Computed values

HfZr2N3 in P-6m2, +1% biaxial strain in the (0001) plane
functional: DFT-PBEsol
out-of-plane strain normal to (0001): -0.437 %

Na2ThN2 in P-3, at 6 GPa
functional: DFT-r2SCAN
unit-cell parameter a: 6.502 Å
c lattice constant: 6.073 Å
mass density: 6.857 g/cm3
average nearest-neighbor distance: 2.457 Å
average of the 2 shortest interatomic distances from the Na site: 2.450 Å

B4PAs2Sb in R3m
functional: vdW-DF-cx
formation energy from the elements: 0.04 eV per atom

Ge5Si9 in R3m, -1.5% uniaxial strain along [0001]
functional: GFN1-xTB (tight binding)
calculated minimum direct band gap: 0.603 eV

In2AlP2As in P3m1
functional: optB88-vdW
average volume per atom: 25.9 Å^3/atom

In3Al3P4As2 in Cm
functional: DFT-PBE
average of the 4 shortest interatomic distances from the Al site: 2.460 Å

Fe2CoNi in Cmcm
functional: DFT-PBEsol
mass density: 8.710 g/cm3
average nearest-neighbor distance: 2.388 Å
unit-cell parameter a: 5.255 Å
b-axis length: 8.215 Å
c lattice constant: 4.051 Å
average of the 14 shortest interatomic distances from the Ni site: 2.610 Å

GaB5N4P2 in Cm
functional: PBE+D3
remark: doubtful
hole effective mass (harmonic mean over directions): 0.451 m₀

Nb2C in P-3m1, -0.5% biaxial strain in the (0001) plane
functional: MACE-MPA-0 (machine-learned potential)
remark: without LO-TO splitting
highest phonon wavenumber at q = 0 (without LO–TO splitting): 557 1/cm

SiWO5 in I4mm
functional: DFT-PBE
remark: doubtful
hole effective mass (harmonic mean over directions): 1.389 m₀

Co2AgCu2 in R-3m
functional: MACE-MPA-0 (machine-learned potential)
G_VRH: 47.88 GPa
polycrystalline Young's modulus (Hill): 127.9 GPa
C11: 226.5 GPa
C12: 105.9 GPa
C13: 74.14 GPa
C33: 209.5 GPa

PbZrO3 in P4mm
functional: DFT-PBE
average volume per atom: 15.0 Å^3/atom
experiment: PbZrO3 (Pbam): volume 14.25 Å³/atom (300 K, diffraction)

TiRuTe in F-43m, +1.5% biaxial strain in the (111) plane
functional: rSCAN
average volume per atom: 19.2 Å^3/atom

W2MoSi6 in C222, +2.4% biaxial strain in the (001) plane
functional: DFT-PBE
longest W bond length in the first coordination shell: 2.751 Å
out-of-plane strain normal to (001): -1.476 %

Co4NiSi10 in R-3m
functional: PET-OMat-S (machine-learned potential)
remark: without LO-TO splitting
highest phonon wavenumber at q = 0 (without LO–TO splitting): 379 1/cm

Cs2CuInBr6 in I4/mmm
functional: DFT-PBE
formation energy from the elements: -1.21 eV per atom